Simulation summary

| Crystal | Space group | System | Method | Remark | Result | lab value |
|---|---|---|---|---|---|---|
| La₃Ir₈Ag | R3m | +1.5% equibiaxial strain in (0001) | DFT (PBEsol) | - | unit-cell parameter a 5.439 Å; length of lattice vector c 26.06 Å; D_calc 15.39 g/cm³; average nearest-neighbour interatomic distance 2.777 Å; min. La–1NN distance 3.087 Å; distance from La to its farthest first-shell neighbor 3.670 Å | - |
| Ba4HfSnO8 | C2/m | - | SevenNet-0 (machine-learned potential) | - | arithmetic mean of the Voigt and Reuss shear moduli 49.24 GPa; Young's modulus (Voigt–Reuss–Hill average) 126.4 GPa; Poisson's ratio (Voigt–Reuss–Hill average) 0.284; aggregate compressional wave velocity VP 4.912 km/s; aggregate shear-wave velocity VS 2.699 km/s; θD from elastic constants 347.7 K | - |
| GaPO4 | I-4 | - | DFT (PBE) | without LO-TO splitting | highest Γ-point phonon frequency 1011 cm^-1 | - |
| TiO₂ | P3₂21 | -1.6% equibiaxial strain in (0001) | GFN1-xTB (tight binding) | - | computed minimum direct energy gap 3.209 eV | unstrained TiO2 (anatase, I41/amd): smallest direct gap 3.5 eV |
| Ag₂NiSn | Pm | +2.25% equibiaxial strain in (001) | DFT (PBEsol) | - | distance from Sn to its farthest first-shell neighbor 3.060 Å; strain perpendicular to the (001) plane -2.528 % | - |
| MnTiO₂Br₂ | Pmm2 | +1% equibiaxial strain in (001) | vdW-DF | - | maximum site-projected spin moment 4.461 μB | - |
| A15 V₃Si | - | - | DFT (PBEsol) | - | D_calc 5.924 g/cm³; average nearest-neighbour interatomic distance 2.401 Å; unit-cell parameter a 4.664 Å; mean V-site bond distance (CN = 14) 2.710 Å | density 5.74 g/cm³ (cubic), a = 4.71 Å (A15, Cr3Si type) |
| MnTaN2 | P-6m2 | - | r2SCAN meta-GGA | not the ground state | magnetization M 1.01 μB per atom | - |
| PbGeO₂ | Cm | - | DFT-LDA | doubtful: it includes the strain energy of another functional's geometry | formation energy -1.22 eV per atom | - |
| Co3RuSi8 | Pmmm | - | DFT-LDA | - | density of states N(E) averaged over approximately EF ± 0.4 eV 0.419 states/eV per atom | - |
| InBN2 | Pmm2 | - | rev-vdW-DF2 | - | D_calc 5.099 g/cm³; average nearest-neighbour interatomic distance 1.632 Å; unit-cell parameter a 5.607 Å; b 6.099 Å; length of lattice vector c 5.854 Å; mean In-site bond distance (CN = 3) 2.065 Å | - |
| Cu | Fm3̄m | - | GFN1-xTB (tight binding) | - | arithmetic mean of the Voigt and Reuss shear moduli 20.13 GPa; Young's modulus (Voigt–Reuss–Hill average) 55.26 GPa; elastic stiffness constant C11 89.12 GPa; elastic stiffness constant C12 63.75 GPa; elastic stiffness constant C44 27.44 GPa; Poisson's ratio (Voigt–Reuss–Hill average) 0.372 | shear modulus 47 GPa (298 K), Young's modulus 129.8 GPa (fcc), C11 170 GPa (fcc, single crystal, listed beside 0 K calculations), C12 123 GPa (fcc, single crystal, 298 K), C44 75 GPa (from elastic measurements), Poisson's ratio 0.343 (A1 (fcc)) |
| BiIn3O6 | R3 | - | r2SCAN+D4 | - | computed minimum direct energy gap 2.706 eV | - |
| GeBi₃SbTe₇ | P3m1 | external pressure of 1 GPa | HSE06 hybrid DFT | doubtful: the step to a band edge, which was taken from another method's bands, may not hold here | computed minimum direct energy gap 0.534 eV | - |
| Hg₂SeTe | P4̄m2 | ε_[001] = -1.5%, uniaxial | DFT-LDA | - | computed electronic band gap 0.00 eV | - |
| LiAgCl₂ | P4/mmm | - | DFT (PBE) | - | elastic stiffness constant C33 52.27 GPa; elastic stiffness constant C44 10.97 GPa; Poisson's ratio (Voigt–Reuss–Hill average) 0.360; aggregate compressional wave velocity VP 3.720 km/s; aggregate shear-wave velocity VS 1.738 km/s; θD from elastic constants 212.2 K | - |
| Hf₂W₃N₅ | R3̄m | - | RPBE | - | density of states N(E) averaged over approximately EF ± 0.2 eV 0.490 states/eV per atom | - |
| MnFePtNi | Pmmm | +3% biaxial strain in the (010) plane | DFT (PBEsol) | not the ground state; doubtful | energy relative to the unstrained structure 17.20 meV/atom | - |
| TiGe₂O₆ | C2 | - | MS2 | doubtful: it includes the strain energy of another functional's geometry | formation energy -2.12 eV per atom | - |
| cubic SrCl₂ | - | - | AM05 | - | average volume per atom 28.4 A^3/atom | volume 28.30 Å³/atom (diffraction) |
| Ga₂Al₂N₃As | P3m1 | - | DFT (PBEsol) | - | computed electronic band gap 0.00 eV | - |
| Hf₃Mo₂CrN₆ | P3m1 | - | HSE06 hybrid DFT | not the ground state | maximum site-projected spin moment 2.288 μB | - |
| FeCr₂Se₄ | C2/m | - | DFT (PBE) | - | density of states N(E) averaged over approximately EF ± 0.2 eV 0.789 states/eV per atom | - |
| Ta₂TiC₂ | R3̄m | lattice fixed to that of Ta₂VC₂ | DFT (PBEsol) | - | average nearest-neighbour interatomic distance 2.130 Å; mean Ti-site bond distance (CN = 6) 2.155 Å | - |
| CsNbF₆ | R3̄ | ε_[0001] = -0.5%, uniaxial | GW (G0W0 from PBE) | - | computed minimum direct energy gap 9.695 eV | - |
| GeSi₃ | P4̄m2 | - | AM05 | - | average volume per atom 20.7 A^3/atom | - |
| MgZn₂O₃ | Cm | +1.2% equibiaxial strain in (100) | r2SCAN meta-GGA | - | unit-cell parameter a 11.64 Å; b 3.296 Å; length of lattice vector c 7.734 Å; D_calc 4.696 g/cm³; average nearest-neighbour interatomic distance 1.976 Å; min. Zn–1NN distance 1.975 Å | - |
| VAl₃O₆ | R3 | -2% equibiaxial strain in (0001) | PET-OMat-S (machine-learned potential) | - | energy relative to the unstrained structure 11.51 meV/atom; mean in-plane normal stress in the tension-positive convention -10.30 GPa | - |
| TiTaRuCo₅ | Pmm2 | +2% equibiaxial strain in (100) | r2SCAN meta-GGA | - | average volume per atom 12.1 A^3/atom | - |
| B2 PdMg | - | - | DFT-LDA | - | density of states N(E) averaged over approximately EF ± 0.2 eV 0.410 states/eV per atom | - |
| Hf₃TiO₈ | I4̄2m | - | PW91 | - | conduction-band effective mass 3.03 m₀ | - |
| Cs₂TiCl₃Br₃ | R3m | - | DFT (PBEsol) | - | average volume per atom 31.6 A^3/atom | - |